Calculated properties

Crystal; Space group; System; Theory; Volume per atom [Å³ per atom]; experiment
cadmium telluride; -; uniaxial strain ∥ [001]: +0.8%; GGA-PBE; 35.9; unstrained CdTe (F-43m): volume 34.01 Å³/atom (diffraction)
LiBiO3; R-3c; -; GGA-PBEsol; 11.9; -